Simulation summary

crystal  space group  system  theory  remark  result  experiment
CuSc2Se  P2_1/m, no. 11  N replacing Se (N_Se), 1 out of 8  DFT-PBEsol  doubtful: it relaxed to a cell whose proportions differ from the given one's by over 8%  substitution energy 0.11 eV  -
Cd6STe6Zn  P1, no. 1  Al replacing Cd (Al_Cd) (site 3 of 6), 1 out of 12  DFT-r2SCAN  -  lattice constant a 4.541 Å; lattice constant b 7.821 Å; lattice constant c 13.51 Å; mean distance from the doped site to its 4 nearest neighbours 2.667 Å; change in volume per atom 0.004 %  -
Nb2Pd2SiGe  Pmn21  -  DFT-PBEsol  -  density of states within about 0.4 eV of the Fermi level 0.588 states/eV per atom; energy of mixing from NbPdSi and NbPdGe in the Pnma structure 1.230 meV/atom  -
As2La2O2RuZr  P-4m2, no. 115  -  vdW-DF  -  density of states within about 0.4 eV of the Fermi level 0.288 states/eV per atom  -
AgCu2GaSc4  R-3m, no. 166  Li replacing Ag (Li_Ag), 1 out of 4  MACE-MPA-0 (machine-learned potential)  -  substitution energy 0.76 eV  -
C2HfN3Ti4  R3m, no. 160  Sn replacing Ti (Sn_Ti) (site 3 of 4), 1 out of 16  DFT-HSE06  -  density of states within about 0.4 eV of the Fermi level 0.254 states/eV per atom  -
CuNi2Ru  P4/mmm, no. 123  -  DFT (LDA)  -  energy of formation 0.08 eV per atom  -
Fe5GaV4  P4/mmm, no. 123  (101) surface, 8.4 Å slab  DFT-r2SCAN  doubtful  net moment 0.43 μB per atom  -
AsBSi2  I-42d, no. 122  (110) surface, 7.2 Å slab  DFT-HSE06  doubtful: it includes the strain energy of another functional's geometry  surface energy 1.72 J/m²  -
AgLa2Mg4Rh  Amm2, no. 38  neutral vacancy on the La sublattice (V_La) (17-fold site), 32-atom simulation cell  DFT-r2SCAN  -  mean outward shift of the defect site's first shell of neighbours 0.611 Å; largest shift of a host atom 0.611 Å  -
Hf3N4  C2/m, no. 12  Lu replacing Hf (Lu_Hf) (site 2 of 2), 1 out of 12  DFT-r2SCAN  -  lattice constant a 10.59 Å; lattice constant b 3.214 Å; lattice constant c 5.663 Å; mean distance from the doped site to its 6 nearest neighbours 2.280 Å; change in volume per atom 0.896 %  -
Br3Np  P6_3/m, no. 176  (0001) surface, 4.4 Å slab  DFT-PBEsol  -  mean distance to the nearest neighbour 2.880 Å; distance between the film's outermost nuclei 3.043 Å; shortest distance between two atoms 2.880 Å  -
AlTa3  Cmcm, no. 63  (010) surface, 14.2 Å slab  r2SCAN+rVV10+SOC  doubtful: it includes the strain energy of another functional's geometry  surface energy 3.03 J/m²  -
ScNiSn  P-62m  (10-10) surface, 12.3 Å film  r2SCAN+rVV10  -  work function 3.80 eV  -
Al2Sc  Cmmm, no. 65  neutral H interstitial (H_i), 72-atom simulation cell  DFT (LDA)  -  density of states within about 0.4 eV of the Fermi level 0.401 states/eV per atom  -
InNOZn  Pmc2_1, no. 26  -  DFT-HSE06  -  volume 13.7 Å³ per atom  -
UAsS  P4/nmm  (100) surface, 5.7 Å film  DFT-r2SCAN  doubtful: it includes the strain energy of another functional's geometry  surface energy 1.08 J/m²  -
FeAl5  Pmma  (001) surface, 13.9 Å film  DFT-PBEsol  -  density of states within about 0.2 eV of the Fermi level 0.578 states/eV per atom  -
Cu10Sn3  P63/m  -  DFT-r2SCAN  -  lattice constant a 7.273 Å; lattice constant c 7.865 Å  a = 7.313, c = 7.87 Å (diffraction)
MnNaO4Rb2  P2_1/m, no. 11  (010) surface, 11.9 Å slab  DFT-PBEsol  -  largest spin moment on one atom 1.449 μB  -
Al4As5In4N2P  Cm, no. 8  -  PET-MAD-S 1.6 (machine-learned potential)  -  longitudinal speed of sound in a polycrystal 4.989 km/s; transverse speed of sound in a polycrystal 2.680 km/s; elastic Debye temperature 320.3 K  -
Ca3Y3AsP2S3  Cm  -  r2SCAN+rVV10  -  hole mass (harmonic mean over directions) 0.446 m_e; energy of mixing from CaYAsS and CaYPS in the R3m structure 1.008 meV/atom  -
Ag5Ba6Pd  Cmmm, no. 65  -  DFT-PBEsol  -  elastic Debye temperature 150.6 K  -
tetragonal O3PbTi  -  -  GW (G0W0@r2SCAN)  -  computed widest gap near the Fermi level 3.922 eV; computed gap between filled and empty levels 3.922 eV  -
4H-CSi  -  Ni replacing Si (Ni_Si) (site 2 of 2), 1 out of 16  DFT-PBEsol  doubtful  substitution energy 4.14 eV  -
AuNiPt4  P4/mmm, no. 123  -  EAM (force field)  -  lowest optical phonon at the zone centre (negative if imaginary) 44.54 cm⁻¹  -
C3Nb2TaW  R3m, no. 160  -  PBEsol+DMFT  -  largest lasting moment of a d shell in the paramagnet 0.107 μB; largest instantaneous moment of a d shell 1.676 μB  -
BiGaO3  Pmc2_1, no. 26  (010) surface, 5.9 Å slab  DFT-r2SCAN  -  ionization potential 5.42 eV  -
In3GaAl2N6  C2  -  PET-OMat-S+D3(BJ) (machine-learned potential)  -  energy of formation -0.60 eV per atom  -
InScZr  -  film with its surfaces parallel to the (100) planes, around 8 Å in thickness  HISS+SOC  -  work function 3.04 eV  -
TaTi3Mo2Pt2  I4mm  -  EAM (force field)  -  shear modulus (Hill average) 59.98 GPa; Young's modulus (Hill average) 162.0 GPa; highest zone-centre vibration of the computed cell 266.5 cm⁻¹; energy of mixing from Ti2MoPt and Ta2MoPt in the P4/mmm structure 7.899 meV/atom; Poisson's ratio (Hill average) 0.350; longitudinal speed of sound in a polycrystal 4.792 km/s  -
ordered Zn0.375Cd0.625Se0.125Te0.875  Pmm2, no. 25  -  mBJ  -  onset of strong absorption (10 per μm) 2.999 eV; reflectance at 589 nm 23.87 %; refractive index at 589 nm 2.908  -